Simulation summary

| crystal | symmetry | case | theory | remark | result | measured |
|---|---|---|---|---|---|---|
| Pd2Se3S | Pc | at 1 GPa | r2SCAN | - | density of states within about 0.4 eV of the Fermi energy 0.269 states/eV per atom | - |
| Ti4C3N | Pm-3m | - | PBE | doubtful: it includes the strain energy of another functional's geometry | formation energy from the elements -1.15 eV atom⁻¹ | - |
| LiCa2LaTi4O12 | I4/mmm | at 8 GPa | PBE+U | doubtful | reciprocal of the direction-averaged inverse hole effective mass 1.855 m_e | - |
| yttrium iodide (YI3) | - | freestanding sheet, keeping the SbI3 lattice | PBE | doubtful | reciprocal of the direction-averaged inverse hole effective mass 0.591 m_e | - |
| Laves phase KBi2 | - | (001) in-plane biaxial strain of +3.6%, no out-of-plane cell relaxation | r2SCAN | - | mean nearest-neighbour distance 3.617 Å; distance from potassium to the closest atom in its first coordination shell 3.982 Å; distance from potassium to the furthest atom in its first coordination sphere 4.231 Å | - |
| NiPd intermetallic | P-6m2 | - | PBE | - | formation energy from the elements 0.09 eV atom⁻¹ | - |
| iron cobalt silicide (FeCo2Si6) | P-3m1 | - | LAK | doubtful: it includes the strain energy of another functional's geometry | formation energy from the elements -0.03 eV atom⁻¹ | - |
| tungsten molybdenum nitride (WMoN2) | P-6m2 | (0001) biaxial strain, ε = +2.4% | vdW-DF-C09 | - | density of states within about 0.4 eV of the Fermi energy 0.456 states/eV per atom | - |
| Tl3AsSe3 | R3m | - | PET-MAD-S 1.6 (machine-learned potential) | - | cell volume per atom 30.5 Å³ per atom | volume = 28.50 Å³/atom (diffraction) |
| hafnium zirconium titanium oxide (Hf2ZrTiO8) | Pm | (001) biaxial strain, ε = -3% | PBEsol | - | cell parameter a 5.534 Å; b lattice parameter 3.294 Å; c lattice constant 7.499 Å; mass density 8.004 g/cm3; mean nearest-neighbour distance 2.031 Å; distance from hafnium to the closest atom in its first coordination shell 2.048 Å | - |
| tantalum niobium nitride (TaNbN2) | Pmm2 | at 10 GPa | LDA | - | density of states within about 0.2 eV of the Fermi energy 0.080 states/eV per atom | - |
| TaWMo2P4 | Amm2 | -1% biaxial strain in the (001) plane | r2SCAN | - | cell volume per atom 14.6 Å³ per atom | - |
| anatase-type ZrO2 | I41/amd | - | PBE | doubtful | reciprocal of the direction-averaged inverse hole effective mass 1.209 m_e | - |
| Sn2Zr3CGe4 | Imm2 | - | PBEsol | - | formation energy from the elements 0.31 eV atom⁻¹ | - |
| ThIrCd intermetallic | P-62m | - | PBEsol | - | formation energy from the elements -0.57 eV atom⁻¹ | - |
| Cu2CoGa intermetallic | Fm-3m | - | PET-OMat-S (machine-learned potential) | - | cell volume per atom 12.1 Å³ per atom | - |
| InH2F | P4/mmm | +1.5% uniaxial strain parallel to [001] | PBEsol | - | density of states within about 0.2 eV of the Fermi energy 0.069 states/eV per atom; E(ε) − E(0) 2.236 meV atom⁻¹; uniaxial stress σ (positive in tension) 3.170 GPa | - |
| tetragonal TiRh | - | (001) biaxial strain, ε = +3.6% | PBE | - | density of states within about 0.2 eV of the Fermi energy 1.365 states/eV per atom; mean Fermi velocity ⟨vF⟩ 3.379 10⁵ m/s; E(ε) − E(0) 11.28 meV atom⁻¹; avg. in-plane stress (+ = tension) 2.280 GPa | - |
| FePtPdNi | Cmmm | +1.5% biaxial strain in the (001) plane | revPBE | - | net magnetization 1.07 μB per atom | - |
| lead strontium titanium oxide (PbSrTi2O6) | P4mm | +1.5% uniaxial strain parallel to [110] | PBEsol | - | calculated lowest direct bandgap 2.304 eV | - |
| zinc-blende AlP | - | - | PBE | without LO-TO splitting | maximum zone-center phonon frequency (no LO-TO splitting) 427 1/cm | zone-centre TO phonon = 54.3 meV |
| B3PAsSb | P3m1 | - | PBE | without LO-TO splitting | maximum zone-center phonon frequency (no LO-TO splitting) 760 1/cm | - |
| tin rhenium sulfide (SnReS4) | P-6m2 | - | vdW-DF-C09 | without LO-TO splitting | maximum zone-center phonon frequency (no LO-TO splitting) 394 1/cm | - |
| CuVTeSe | Pmm2 | - | MACE-MPA-0 (machine-learned potential) | doubtful: it relaxed to a cell whose proportions differ from the given one's by over 8%; without LO-TO splitting | maximum zone-center phonon frequency (no LO-TO splitting) 220 1/cm | - |